{"formula": "magnesium cyanamide", "sg": "No. 166", "case": "P = 4 GPa", "xc": "DFT-r2SCAN", "electron effective mass [m_e]": 0.94}
{"formula": "SrIrZn2", "sg": "No. 160", "case": "-4.5% (0001) biaxial strain, out-of-plane dimension fixed", "xc": "DFT-PBEsol", "softest optical mode frequency at q = 0 (negative if unstable) [cm-1]": 39.91}
{"formula": "In4Ga3P3As4", "sg": "No. 160", "case": "-1.5% uniaxial strain parallel to [0001]", "xc": "DFT-r2SCAN", "softest optical mode frequency at q = 0 (negative if unstable) [cm-1]": 30.69}
{"formula": "Cd4SSe3", "sg": "I-42m", "xc": "r2SCAN+D3(BJ)-ATM", "remark": "doubtful", "average high-frequency dielectric constant": 6.286, "isotropically averaged refractive index n(λ → ∞)": 2.507, "measured": "CdSe0.75S0.25 (alloy, P63mc): refractive index 2.38 (film, transmission)"}
{"formula": "BaBi2O6", "sg": "No. 162", "case": "in the unit cell of SrBi2O6", "xc": "WC", "calculated Eg^dir [eV]": 1.567, "measured": "unstrained BaBi2O6 (P-31m): optical gap 2.6 eV (diffuse reflectance)"}
{"formula": "CaCrOTe", "sg": "No. 31", "xc": "DFT-HSE06", "calculated energy gap [eV]": 0.00}
{"formula": "Ga2AlPAs2", "sg": "No. 119", "xc": "DFT (LDA)", "hole conductivity effective mass (directional harmonic mean) [m_e]": 0.172, "VRH shear modulus G [GPa]": 45.74, "aggregate Young's modulus Y (VRH) [GPa]": 115.5, "elastic constant C11 [GPa]": 151.1, "elastic constant C12 [GPa]": 32.20}
{"formula": "Li2TaNb5O16", "sg": "No. 1", "xc": "vdW-DF2", "ΔEf [eV atom⁻¹]": -3.07}
{"formula": "In2AlGaS4", "sg": "P1", "xc": "DFT-HSE06", "calculated energy gap [eV]": 1.29}
{"formula": "SnPb3Se3Te", "sg": "No. 160", "xc": "DFT-PBEsol", "ΔEf [eV atom⁻¹]": -0.34}
{"formula": "Mo3HfCN3", "sg": "No. 99", "xc": "AM05", "average DOS within approximately ±0.2 eV of the Fermi level [states/eV per atom]": 0.601}
{"formula": "Mg2CdZnSe2S2", "sg": "Amm2", "xc": "MACE-MPA-0 (machine-learned potential)", "VRH shear modulus G [GPa]": 18.17, "aggregate Young's modulus Y (VRH) [GPa]": 48.59, "largest normal-mode wavenumber at the simulation cell's Brillouin-zone center [cm-1]": 316.3, "mixing enthalpy with respect to Amm2 Mg2CdZnSe4 and Amm2 Mg2CdZnS4 [meV per atom]": 11.90, "ν (Hill average)": 0.337, "polycrystalline longitudinal sound velocity [km/s]": 4.465}